Computed values

Cu4 Hf1 In2 Ti1 [P4/mmm] by SCAN => mean atomic volume 15 Å³ per atom
Ga1 Lu2 N5 Y2 [R3̄m] by r2SCAN+D3(BJ) => mean atomic volume 13 Å³ per atom
Ga2 Hf1 Ir4 Zr1 [Cmmm] by HSE06 => mean atomic volume 16 Å³ per atom
In1 Y2 Zn1 [P4/mmm], uniaxially strained by +2.4% along [001] by vdW-DF-cx => mean atomic volume 24 Å³ per atom
3R-tungsten disulfide [R3m] by r2SCAN+rVV10 => mean atomic volume 18 Å³ per atom [experiment: volume 17.74 Å³/atom (diffraction)]
Mo1 S2 Se6 Ti2 W1 [Pmm2], -1% (010) biaxial strain by HSE06+D3(BJ) => mean atomic volume 19 Å³ per atom
Sc1 Se1 Te1 [Cm] by PBEsol => mean atomic volume 26 Å³ per atom
GeTa3C3Sn [Amm2] by BEEF-vdW => mean atomic volume 17 Å³ per atom
Br1 Cl3 K2 O2 Os1 [Fmm2] by HSE06 => mean atomic volume 26 Å³ per atom
CrB-type vanadium monoboride, uniaxially strained by -2.4% along [010] by LAK => mean atomic volume 9 Å³ per atom [experiment: unstrained VB (Cmcm): volume 9.16 Å³/atom (295 K, diffraction)]
Ca2 Cu2 Ga1 [C2/m] by HSE06 => mean atomic volume 21 Å³ per atom
Cd1 Hg3 S3 Te1 [R3m] by PBEsol => mean atomic volume 27 Å³ per atom